- Y3MnO6 in Cmc2_1: PBE+U largest spin moment on one atom 3.830 μB
- CeOTe in P3m1: HSE06 hybrid DFT largest spin moment on one atom 0.302 μB
- MgVPCl in P4/mmm: GGA-PBEsol largest spin moment on one atom 2.508 μB
- NaLiFeF5 in P-1: PBE+U largest spin moment on one atom 4.430 μB
- LaFeNi8Ge4 in Fmm2: GGA-PBE largest spin moment on one atom 1.930 μB
- Cd4Mn2Se3Te3 in Pm, -1.2% (001) biaxial strain: HSE06 hybrid DFT largest spin moment on one atom 4.504 μB
- Ba2LaRuO6 in P-1: PBE0 largest spin moment on one atom 1.718 μB; vs measured: ordered moment 1.96 μB (powder, for Ru, neutron diffraction)
- double perovskite Sr2NiTeO6 in C2/m: GGA-PBE largest spin moment on one atom 1.568 μB
- Hf2NbTiO8 in P-42m, [001] axis strained uniaxially by -1.6%: GGA-PBE largest spin moment on one atom 0.695 μB, energy relative to the unstrained cell 3.598 meV/atom, uniaxial stress, positive in tension -6.158 GPa
- GeCrTe3, atomically thin sheet: HSE06 hybrid DFT largest spin moment on one atom 3.376 μB
- Rb3VSi2O7 in Cmcm: PBE+U largest spin moment on one atom 1.890 μB
- scacchite (manganese chloride) in R-3m: HSE03 (remark: not the ground state) largest spin moment on one atom 4.572 μB
- NaCoMnF6 in P42nm: r2SCAN meta-GGA largest spin moment on one atom 3.810 μB
- Ca2IrCrO6 in P-1: r2SCAN meta-GGA largest spin moment on one atom 2.730 μB
- LiNiGaCl6 in P-31c, lattice parameters set to LiPdGaCl6 values: GGA-PBEsol largest spin moment on one atom 1.443 μB
- BaNiBi in Pnma: GGA-PBE largest spin moment on one atom 0.000 μB
- CsCaVF6 in Imma: PBE+U largest spin moment on one atom 1.890 μB
- ilmenite-type MnSnO3 in R-3: MS2 largest spin moment on one atom 4.522 μB
- SrCr4O7 in C2/c: r2SCAN meta-GGA largest spin moment on one atom 2.940 μB
- Mg2TiFe3O8 in C2/c: r2SCAN meta-GGA largest spin moment on one atom 4.110 μB
- CrAlO2Cl2 in Pmm2, +1.5% uniaxial strain along [010]: HSE06 hybrid DFT largest spin moment on one atom 2.933 μB
- Ge2MoCrSe6, atomically thin sheet: GGA-PBEsol (remark: not the ground state) largest spin moment on one atom 2.749 μB
- cubic rubidium manganese trifluoride: GGA-PBE largest spin moment on one atom 4.843 μB
- TlMnW2O8 in P2/c: PBE+U largest spin moment on one atom 4.590 μB